Crystal & Symmetry & System & Functional & Remark & Result & measured \\
\hline
Ni6SiSe2 & I4mm & (100) surface, 7.1 Å film & DFT-PBE & - & density of states within about 0.2 eV of the Fermi energy 0.895 states/eV per atom & - \\
InGa2AlAs4 & Pm & - & DFT-HSE06 & - & calculated occupied-unoccupied gap 0.857 eV & - \\
hexagonal HfMoN$_2$ & P$\bar{6}$m2 & neutral vacant hafnium site (VHf), 32-site supercell, all Δμ = 0 relative to the elemental phases & DFT-PBE & doubtful: it includes the strain energy of another functional's geometry & E$_{form}$ 3.12 eV & - \\
monoclinic CoCu & C2/m & (100) surface plane, slab thickness = 8.2 Å & DFT-PBE & - & nearest-neighbor distance averaged over all atoms 2.443 angstrom; separation of the film's two opposite outermost atomic planes 6.345 angstrom; shortest interatomic distance d$_{min}$ 2.375 angstrom & - \\
tetragonal Ba$_2$HfO$_6$Zr & P4/mmm & neutral lithium in an interstitial position (Li$_{\mathrm{i}}$), 30-site supercell, all Δμ = 0 relative to the elemental phases & DFT-PBE & doubtful: it includes the strain energy of another functional's geometry & E$_{form}$ 2.35 eV & - \\
monoclinic B$_8$CrFe & P2/m & - & DFT-PBEsol & - & average distance from Fe to its 12 nearest neighbors 2.131 angstrom; average distance from Cr to its 12 nearest neighbors 2.151 angstrom & - \\
monoclinic S$_8$Sn$_2$TiZr & C2/m & - & SCAN & - & m$_e$* 0.24 mₑ & - \\
SnPtS4 & C2/m & - & r²SCAN+D3(BJ) & - & E$_f$ -0.55 eV per atom & - \\
hexagonal MoSe$_4$W & P$\bar{6}$m2 & substitutional nitrogen impurity at the selenium site (NSe) (next to 3 Mo), 1 of 16 replaced & rVV10 & doubtful: the moment doesn't fit the electron count, so bands are partly filled on this k-mesh & cell spin magnetic moment 0.556 Bohr magnetons; largest on-site spin moment 0.068 Bohr magnetons & - \\
beta-CSi & - & - & vdW-DF & doubtful: it includes the strain energy of another functional's geometry & E$_f$ -0.26 eV per atom & formation enthalpy = -62.7 kJ/mol (3C, 298 K) \\
monoclinic MgO$_2$Zn & Cm & (010) surface plane, slab thickness = 8.3 Å & DFT-PBE & - & surface formation energy 1.12 J/m² & - \\
rhombohedral CNNb$_2$ & R$\bar{3}$m & neutral vacant carbon site (VC), 28-site supercell, all Δμ = 0 relative to the elemental phases & DFT-PBEsol & - & E$_{form}$ 0.98 eV & - \\
tetragonal Rh$_2$SnV & I4/mmm & (100) surface plane, slab thickness = 4.0 Å & DFT-PBEsol & - & density of states within about 0.2 eV of the Fermi energy 0.942 states/eV per atom; largest on-site spin moment 0.000 Bohr magnetons & - \\
tetragonal GaIn$_4$Sb$_5$ & I$\bar{4}$m2 & (100) surface plane, slab thickness = 9.3 Å & DFT-r2SCAN & - & ionization energy 4.74 eV & - \\
trigonal P$_2$SrZn$_2$ & P$\bar{3}$m1 & substitutional gold impurity at the zinc site (AuZn), 1 of 12 replaced & DFT-r2SCAN & - & energy of substitution 1.07 eV & - \\
orthorhombic Hf$_3$O$_8$W & Cmmm & (010) surface plane, slab thickness = 6.9 Å & DFT-PBE & - & surface formation energy 0.73 J/m² & - \\
GeSi2 & Imm2 & (010) surface, 11.7 Å film, hydrogen-capped & DFT-r2SCAN & - & slab thickness between the outermost non-H nuclei 9.666 angstrom; d$_{min}$ (non-H atoms only) 2.346 angstrom & - \\
rhombohedral PdPtTe$_2$ & R3m & (11$\bar{2}$0) surface plane, slab thickness = 8.0 Å & PW91 & - & density of states within about 0.2 eV of the Fermi energy 0.621 states/eV per atom & - \\
Si2GeSn & R3m & (11-20) surface, 6.1 Å film, hydrogen-capped & DFT-r2SCAN & - & ionization energy 4.88 eV & - \\
rhombohedral Ag$_2$BiInLi$_4$ & R3m & - & DFT-PBEsol & - & elastic stiffness constant C$_{33}$ 101.3 GPa; elastic stiffness constant C$_{44}$ 19.08 GPa & - \\
rutile O$_2$Ti & P4$_2$/mnm & (100) surface plane, slab thickness = 11.5 Å & DFT-PBEsol & - & surface formation energy 0.85 J/m² & O2Ti (rutile, P42/mnm): mean surface energy = 2.2 J/m² (anhydrous surface) \\
monoclinic Ge$_2$STe & Cm & (010) surface plane, slab thickness = 6.0 Å & HSE03 & - & electron affinity (EA) 4.11 eV & - \\
cuprite-type Ag$_2$O & - & - & SevenNet-0 (machine-learned potential) & - & volume per atom 18.9 Å³ per atom & volume = 17.50 Å³/atom (diffraction) \\
tetragonal BiMgN$_4$SbZn & I$\bar{4}$m2 & - & MACE-MPA-0 (machine-learned potential) & - & bulk modulus B$_0$ 140 GPa & - \\